Simulation summary

Formula; Space group; System; Functional; Remark; Volume [Å³/atom]; lab value
orthorhombic Sc₂RuFeO₆; Pmm2, No. 25; -; DFT (PBE); doubtful; 12.9; -
HfSiO4; Ima2; -; DFT (PBE); -; 25.4; HfSiO4 (I41/amd): volume = 10.73 Å³/atom (diffraction)
B20 AlPt; -; -; PET-MAD-S 1.6 (machine-learned potential); -; 14.5; -
PrO2; Fm-3m; -; DFT (PBE); -; 15.6; volume = 13.08 Å³/atom (diffraction)
monoclinic Ag₂Cu₃NiSn₂; Pm, No. 6; -3.6% biaxial strain in the (001) plane; PET-OMat-S (machine-learned potential); -; 15.7; -
rhombohedral TiSi₃O₈; R3̄m, No. 166; R-3m order with 50% unlike pairs; DFT (PBE); -; 19.3; -
tetragonal SrPbSnTiO₆; I4̄, No. 82; -1.5% biaxial strain in the (100) plane; DFT-LDA; -; 12.0; -
monoclinic ordered InP₀.₅As₀.₅; Cm, No. 8; -0.8% biaxial strain in the (001) plane; DFT (PBEsol); -; 26.5; -
Co2Ni3Si10; C2/m; -1% biaxial strain in the (001) plane; DFT (PBE); -; 12.9; -
rock-salt lanthanum nitride; -; -; DFT (PBE); -; 18.7; volume = 18.50 Å³/atom (diffraction)
orthorhombic ordered Mg₀.₂₅Zn₀.₇₅S; Pmm2, No. 25; -; SevenNet-0 (machine-learned potential); -; 20.9; -
rhombohedral LiSbO₃ (lithium antimonate); R3̄, No. 148; -; SCAN; -; 11.2; LiSbO3 (Pnna): volume = 10.78 Å³/atom (diffraction)
Cu5Pb2O6; P-31m; -; SevenNet-0 (machine-learned potential); -; 13.9; -
rhombohedral ordered Sn₀.₅Ge₀.₅Se; R3̄m, No. 166; +0.75% uniaxial strain along [1-100]; DFT (PBE); -; 25.3; -
trigonal V₂TiC₃; P3̄m1, No. 164; -; DFT (PBE); -; 9.4; -
Cr3Mn5O12; R-3; -; PBE+U; -; 10.3; -
orthorhombic Ga₃RuC₄; Immm, No. 71; -; DFT (PBEsol); -; 11.3; -
Ba2CaMoO6; Fm-3m; +3% biaxial strain in the (001) plane; PET-OMat-S (machine-learned potential); -; 15.9; unstrained Ba2CaMoO6 (Fm-3m): volume = 14.71 Å³/atom (diffraction)
ilmenite-type SnMnO₃; R3̄, No. 148; -; DFT (PBEsol); -; 11.9; volume = 12.02 Å³/atom (diffraction)
trigonal ordered Sn₀.₁₂₅Si₀.₈₇₅; P3m1, No. 156; -; GFN1-xTB (tight binding); -; 23.1; -
cubic ordered Al₀.₂₅Ga₀.₇₅P; P4̄3m, No. 215; -; DFT (PBE); -; 21.0; -
hexagonal ordered Sn₀.₂₅Ge₀.₇₅; P6̄m2, No. 187; +2% biaxial strain in the (0001) plane; PET-MAD-S 1.6+D3(BJ) (machine-learned potential); -; 26.5; -
rhombohedral FeF3; R-3c; -; PET-OMat-S (machine-learned potential); not the ground state; 13.7; volume = 12.98 Å³/atom (diffraction)
cubic Cu₂AuSn; Fm3̄m, No. 225; -; DFT (PBE); -; 16.4; -
Cd2Zn3Se3Te2; R3m; -; Stillinger-Weber (force field); -; 26.8; -
hexagonal Hf₃Ir; P6₃/mmc, No. 194; at 5 GPa; CHGNet 0.3.0 (machine-learned potential); -; 19.1; -
monoclinic ordered In₀.₇₅Al₀.₂₅N; Pm, No. 6; -; SevenNet-l3i5 (machine-learned potential); -; 14.6; -
Cs2PbSnBr5Cl; Amm2; -; MACE-MPA-0 (machine-learned potential); -; 41.4; -
tetragonal Ba₂NbSnO₆; P4/mmm, No. 123; -; MACE-MPA-0 (machine-learned potential); -; 14.8; -
orthorhombic Ti₄CN₃; Pmmm, No. 47; -1% biaxial strain in the (010) plane; PET-MAD-S 1.6 (machine-learned potential); -; 9.6; -
NaCl-type scandium bismuthide; -; -; DFT-LDA; -; 25.3; -
orthorhombic MgCrO₄ (magnesium chromate); Cmcm, No. 63; -; DFT (PBEsol); -; 12.1; volume = 11.78 Å³/atom (diffraction)